Crystal; Space group; System; Theory; Remark; Result; lab value
Mg3Zn2CdO6; Pm, #6; -0.8% uniaxial strain along [010]; r²SCAN; -; "energy relative to the unstrained cell 0.351 meV/atom; uniaxial stress, positive in tension -0.871 GPa"; -
ScInGa2O6; R3; -; MACE-MPA-0 (machine-learned potential); -; bulk modulus 176 GPa; -
Cu4ClI3; Cm, #8; at 1 GPa; vdW-DF; -; hole mass (harmonic mean over directions) 0.728 m_e; -
aluminum antimonide; F-43m, #216; -; GGA-PBE; -; "Poisson's ratio (Hill average) 0.253; Vickers hardness (empirical estimate) 4.397 GPa; longitudinal speed of sound in a polycrystal 4.638 km/s; transverse speed of sound in a polycrystal 2.666 km/s; elastic Debye temperature 283.2 K"; Poisson's ratio 0.26 (polycrystal, 298 K), Knoop hardness 413 kgf/mm² (zincblende, 300 K), longitudinal speed of sound 4.91 km/s, transverse speed of sound 2.84 km/s, Debye temperature 292 K
NiAl4; C2/m; at 10 GPa; GGA-PBE; -; volume 13.5 Å³/atom; -
ScZnInC2; P-4m2, #115; -; GGA-PBE; -; calculated smallest direct gap 0.499 eV; -
magnesium oxide; Pm-3n, #223; -; RPBE; -; calculated band gap 2.95 eV; MgO (Fm-3m): band gap 7.7 eV (direct, optical)
AlBN2; P3m1; -1.5% biaxial strain in the (0001) plane; GGA-PBE; -; volume 8.2 Å³/atom; -
CdZn4S5; R3m, #160; +1.5% uniaxial strain along [0001]; GGA-PBEsol; -; mean transverse strain -0.404 %; -
altaite (lead telluride); -; -; r²SCAN; -; calculated smallest direct gap 1.039 eV; smallest direct gap 0.32 eV (rocksalt, 300 K, direct)
LaGeSn; I-4m2; -; LDA; -; formation energy -0.64 eV/atom; -
Y2Sc5GaN8; C222, #21; -; r²SCAN; -; formation energy -1.81 eV/atom; -
Hf2Mo3C5; R-3m, #166; -; PET-MAD-S 1.6 (machine-learned potential); -; "shear modulus (Hill average) 147.3 GPa; Young's modulus (Hill average) 374.0 GPa; elastic constant C11 469.0 GPa; elastic constant C12 188.1 GPa; elastic constant C13 174.6 GPa; elastic constant C33 421.0 GPa"; -
YSc2N3; P-3m1, #164; -2.4% biaxial strain in the (0001) plane, other dimensions held; MACE-MPA-0+D3(BJ) (machine-learned potential); without LO-TO splitting; highest zone-center phonon 680 cm-1; -
wurtzite CdTe; P63mc; -; HSE06@PBE; -; calculated band gap 1.29 eV; CdTe (P63mc): band gap 1.47 eV (film, UV-Vis absorption)
beta-dichromium nitride; P-31m, #162; +1.5% biaxial strain in the (0001) plane; GGA-PBEsol; -; "density of states within about 0.2 eV of the Fermi level 0.983 states/eV per atom; energy relative to the unstrained cell 5.307 meV/atom; mean in-plane stress, positive in tension 6.045 GPa"; -